compound, space group, case, experiment, functional, remark, result
KAlF4, -, "(100) film, about 7 Å thick (on the ordered crystal's own axes), with H for the outermost F", -, HSEsol, -, ionization energy 8.13 eV
monoclinic MgV2O6 (110) surface, C2/m, 9.8 Å thick layer, -, PBE, -, ionization energy 7.41 eV
tetragonal CrB (110) surface, -, 6.1 Å thick layer, CrB (Cmcm): work function = 3.03 eV (298 K), revPBE, doubtful, work function 4.86 eV
corundum-type In2O3 (0001) surface, R-3c, 7.4 Å thick layer, In2O3 (Ia-3): ionisation energy = 8.15 eV, PBE0@PBE, -, ionization energy 8.18 eV
cubic Li3As (111) surface, Pm-3m, 11.4 Å thick layer, -, RPBE, -, density of states within about 0.2 eV of the Fermi level 0.428 states/eV per atom
Zr2CuSe4, Fd-3m, -, -, PBEsol, -, volume 22.4 Å³ per atom
tetragonal ScNbO4, I-4m2, -, -, PBE, doubtful, electron effective mass 0.48 electron masses
orthorhombic Ag2SO4 (010) surface, Fddd, 14.2 Å thick layer, -, SCAN, -, ionization energy 6.39 eV
orthorhombic Sb2Te3, Pnma, -, -, HSE06@PBE, -, calculated smallest direct gap 0.745 eV
rutile GeO2 (100) surface, P42/mnm, 4.4 Å thick layer, "bulk GeO2 (rutile, P42/mnm): band gap = 4.68 eV (10 K, optical absorption)", PBE+D3(BJ), -, calculated band gap 2.30 eV
alpha-Bi (0001) surface, -, 7.8 Å thick layer, Bi (R-3m): work function = 4.4 eV (average of many determinations), PBEsol, -, work function 4.17 eV
tetragonal VRh2Sn (100) surface, I4/mmm, 8.0 Å thick layer, -, r2SCAN, -, calculated band gap 0.00 eV
Si3Ge2Sn, Imm2, "(010) surface, 8.1 Å film, hydrogen-capped", -, PBEsol, -, surface energy relative to the bulk and H2 molecules 0.246 J/m²
AuGa2, Fm-3m, "(111) surface, 10.7 Å film", -, PBE, -, mean distance to the nearest neighbour 2.687 Å; distance between the film's outermost nuclei 8.965 Å; shortest distance between two atoms 2.672 Å
monoclinic MgZn3O4 (010) surface, Cm, 8.1 Å thick layer, -, PBE+D3(BJ), -, ionization energy 5.93 eV
monoclinic Mo3Ag, P2/m, "neutral Ag-on-Mo antisite defect (14-fold site), supercell of 24 atoms", -, r2SCAN, -, density of states within about 0.4 eV of the Fermi level 0.707 states/eV per atom